Computed values

Crystal; Space group; observed; Theory; Result
YAlN₂; R3̄m, No. 166; -; PET-MAD-S 1.6 (machine-learned potential); "Voigt–Reuss–Hill shear modulus 104.9 GPa; Young's modulus (Voigt–Reuss–Hill average) 265.3 GPa; stiffness matrix element C11 340.6 GPa; stiffness matrix element C12 125.6 GPa; stiffness matrix element C13 82.18 GPa; stiffness matrix element C33 427.0 GPa"
PbSO₄; Pmn2₁, No. 31; -; SevenNet-l3i5 (machine-learned potential); "Voigt–Reuss–Hill shear modulus 16.81 GPa; Young's modulus (Voigt–Reuss–Hill average) 42.15 GPa; polycrystalline Poisson's ratio ν (Hill average) 0.254; longitudinal wave velocity of the polycrystalline aggregate 3.096 km/s; transverse elastic wave velocity in the polycrystal 1.779 km/s; elastic-constant Debye temperature TD 234.4 K"
rock-salt MgSe; Fm3̄m, No. 225; -; PBE; "Voigt–Reuss–Hill shear modulus 41.45 GPa; Young's modulus (Voigt–Reuss–Hill average) 101.3 GPa; stiffness matrix element C11 114.2 GPa; stiffness matrix element C12 33.93 GPa; stiffness matrix element C44 42.35 GPa"
In3Ga3Al2As8; P3m1; -; PET-OMat-S (machine-learned potential); "Voigt–Reuss–Hill shear modulus 31.07 GPa; Young's modulus (Voigt–Reuss–Hill average) 78.53 GPa; stiffness matrix element C11 98.41 GPa; stiffness matrix element C12 37.63 GPa; stiffness matrix element C13 27.26 GPa; stiffness matrix element C33 117.6 GPa"
BeTeO4; I-4; -; LAK; "Voigt–Reuss–Hill shear modulus 18.38 GPa; Young's modulus (Voigt–Reuss–Hill average) 44.29 GPa; stiffness matrix element C11 57.51 GPa; stiffness matrix element C12 -8.50 GPa; stiffness matrix element C13 21.34 GPa"
SrAl₂HfO₆; P3̄m1, No. 164; -; MACE-MPA-0 (machine-learned potential); "Voigt–Reuss–Hill shear modulus 59.02 GPa; Young's modulus (Voigt–Reuss–Hill average) 156.5 GPa; stiffness matrix element C11 182.4 GPa; stiffness matrix element C12 109.1 GPa; stiffness matrix element C13 128.4 GPa; stiffness matrix element C33 302.1 GPa"
α-Mg₃Sb₂; -; shear modulus = 15.7 GPa (resonant ultrasound spectroscopy), Young's modulus = 41 GPa (approximate value); PET-OMAD-S (machine-learned potential); "Voigt–Reuss–Hill shear modulus 19.24 GPa; Young's modulus (Voigt–Reuss–Hill average) 50.55 GPa; stiffness matrix element C11 77.66 GPa; stiffness matrix element C12 40.69 GPa; stiffness matrix element C13 24.44 GPa; stiffness matrix element C33 75.14 GPa"
hexagonal WO3; P6/mmm; -; PET-MAD-S 1.6 (machine-learned potential); "Voigt–Reuss–Hill shear modulus 111.9 GPa; Young's modulus (Voigt–Reuss–Hill average) 275.4 GPa; stiffness matrix element C11 365.2 GPa; stiffness matrix element C12 90.03 GPa; stiffness matrix element C13 24.93 GPa; stiffness matrix element C33 527.0 GPa"